{"formula": "CdGeP2", "sg": "R3m", "case": "-1.5% biaxial strain in the (0001) plane", "xc": "DFT-LDA", "remark": "doubtful", "mean Fermi velocity [10⁵ m/s]": 3.862}
{"formula": "TiTaAl2", "sg": "C2/m", "case": "-1.5% uniaxial strain along [010]", "xc": "DFT-LDA", "volume [Å³/atom]": 15.6}
{"formula": "cubic BaTiO3", "sg": "Pm-3m, no. 221", "case": "+2% biaxial strain parallel to (001), zero out-of-plane strain", "xc": "DFT (PBE)", "remark": "without LO-TO splitting", "top optical phonon [cm-1]": 438, "observed": "unstrained BaTiO3 (P4mm): highest zone-centre phonon 515 cm⁻¹ (single crystal, Raman)"}
{"formula": "In2AlSb3", "sg": "Cm, no. 8", "case": "Cm configuration, 39% heteroatomic pairs", "xc": "DFT (PBEsol)", "volume [Å³/atom]": 32.7}